cadmium metagermanate (CdGeO3) (space group No. 167) was studied in PBEsol, where its B_0 equals 198 GPa.

BeCu2I4 (beryllium copper iodide) (space group No. 121) was studied in PBEsol, where its B_0 equals 28 GPa.

Within PBEsol, MgGa2SnN4 (space group I-42m) is found to have a B_0 of 156 GPa.

Within MACE-MPA-0 (machine-learned potential), In2SbGaAlAs5 (space group No. 8) (remark: doubtful: the cell is unstable against strain in DFT) is found to have a B_0 of 49 GPa.

the Mg-Zr-Au-Ag compound MgZrAuAg (space group No. 216) was studied in r²SCAN, where its B_0 equals 115 GPa.

Co2SnGe2 (cobalt tin germanide) (space group No. 164) was studied in HSE06, where its B_0 equals 139 GPa.

tetragonal SnTiO3 was studied in PBEsol, where its B_0 equals 76 GPa. When SnTiO3 (R-3) is measured, the bulk modulus is 23 GPa (synchrotron powder diffraction in a diamond anvil cell to 19 GPa).

the Rh-In compound RhIn2 (space group No. 123) was studied in BEEF-vdW, where its B_0 equals 84 GPa.

Within PBEsol, Y2ZnAlC (yttrium zinc aluminum carbide) (space group No. 123) is found to have a B_0 of 94 GPa.

Within PET-OMat-S (machine-learned potential), ScIn5N6 (scandium indium nitride) (space group No. 115) is found to have a B_0 of 122 GPa.

Within HSE06, MoNiGe (molybdenum nickel germanide) (space group No. 187) is found to have a B_0 of 229 GPa.

Within HSE06, WMoPt2 (space group P4/mmm) is found to have a B_0 of 317 GPa.